compound & symmetry & system & lab value & method & remark & result \\
\hline
TaCuS$_3$ & Amm2 & - & TaCuS3 (Pnma): volume 19.80 Å³/atom (diffraction) & PET-OMAD-S (machine-learned potential) & - & V/N 17 Å3/atom \\
Cs3LiCrO4 & C2/c & - & - & r²SCAN & - & magnetic moment 0.2 Bohr magnetons per atom \\
Zr$_3$HfC$_3$N & R3m & - & - & PET-OMat-S (machine-learned potential) & - & wavenumber of the lowest-lying optical phonon at the Brillouin zone centre (negative if imaginary) 94.54 1/cm \\
TaBiSr$_2$O$_6$ & P4/mmm & - & - & GGA-PBEsol & - & V/N 15 Å3/atom \\
Al$_2$CuPt & Cm & - & - & GGA-PBE & - & calculated density 9.038 g/cm3; mean NN distance 2.571 Å; lattice parameter a 8.761 Å; lattice constant b 3.349 Å; lattice parameter c 4.132 Å; β angle of the conventional unit cell 108.7 ° \\
LaO$_2$ & Fm$\bar{3}$m & under an applied pressure of 4 GPa & - & rSCAN & - & V/N 15 Å3/atom \\
Nb2MoSi6 & Immm & - & - & GGA-PBE & - & V/N 14 Å3/atom \\
Al$_3$Ga$_2$InN$_6$ & P3m1 & biaxial ε$_∥$ = -2.4%, (11$\bar{2}$0) plane & - & GGA-PBEsol & - & E(ε) − E(0) 15.15 meV/atom; average in-plane normal stress (+ tensile, − compressive) -8.575 GPa \\
ZnMg$_2$O$_3$ & P$\bar{3}$m1 & ε_[0001] = +2%, uniaxial & - & GGA-PBE & without LO-TO splitting & highest optical phonon frequency at Γ 593 1/cm \\
Re$_2$K$_3$OBr$_{10}$ & I4/mmm & ε_[001] = -2%, uniaxial & - & GGA-PBEsol & - & average Poisson strain 0.878 % \\
AuY & Pm$\bar{3}$m & cell parameters taken from YCu & - & GGA-PBEsol & - & DOS within ~0.2 eV of E$_F$ 0.623 states/eV per atom; average Fermi velocity 6.168 10⁵ m/s \\
BiCdO$_2$Cl & P2$_1$/m & ε_[001] = -1%, uniaxial & - & PBE+D3(BJ) & - & longest Cl bond length in the first coordination shell 2.534 Å; average Poisson strain 0.402 % \\
SrBaF$_4$ & P4/mmm & - & - & GW (G₀W₀@PBE) & - & calculated energy gap 9.6 eV \\
w-BN & P63mc & - & density 3.48 g/cm³ (wurtzite, 300 K), a = 2.55, c = 4.215 Å (wurtzite (B4), X-ray powder diffraction) & GGA-PBE & - & calculated density 3.452 g/cm3; mean NN distance 1.567 Å; lattice parameter a 2.555 Å; lattice parameter c 4.225 Å; ⟨d$_{NN}$⟩ (B site, 4-fold coordination) 1.571 Å \\
wurtzite aluminum arsenide & P6$_3$mc & biaxial ε$_∥$ = +1.2%, (10$\bar{1}$0) plane & unstrained AlAs (F-43m): static permittivity 10.6 & GGA-PBEsol & - & static dielectric constant κ 12 \\
Al$_3$In$_3$Sb$_3$PAs$_2$ & Cm & under an applied pressure of 2 GPa & - & PBE0 & - & calculated energy gap 1.5 eV \\
In$_4$Se$_3$S & R3m & -2.4% equibiaxial strain in (0001), other strain components zero & - & PBE+D3(BJ) & - & mean NN distance 2.609 Å; shortest S nearest-neighbour distance 2.542 Å; longest S bond length in the first coordination shell 2.542 Å \\
Hg$_3$MgS$_4$ & Amm2 & - & - & GGA-PBE & - & ΔH$_f$ -0.5 eV per atom \\
NbTaCrC$_3$ & Amm2 & spins antiparallel between neighbouring (100) planes & - & GGA-PBEsol & - & DOS within ~0.4 eV of E$_F$ 0.410 states/eV per atom; maximum local spin moment 1.869 μB; energy difference ΔE relative to the ferromagnetically initialised solution -31.45 meV per Cr atom \\
Nb$_2$HfN$_3$ & P2/m & under an applied pressure of 15 GPa & - & WC & - & V/N 10 Å3/atom \\
Bi$_3$Au & Fm$\bar{3}$m & - & - & LDA & - & V/N 26 Å3/atom \\
Al$_2$NiCo & Pmn2$_1$ & - & - & GGA-PBEsol & - & V/N 12 Å3/atom \\
Sn$_2$V & Fddd & ε_[010] = +0.8%, uniaxial & unstrained Sn2V (Fddd): volume 20.24 Å³/atom (diffraction) & GGA-PBEsol & - & V/N 20 Å3/atom \\
Zn$_3$HgCdSe$_5$ & Imm2 & - & - & PET-MAD-S 1.6 (machine-learned potential) & - & wavenumber of the lowest-lying optical phonon at the Brillouin zone centre (negative if imaginary) 26.06 1/cm \\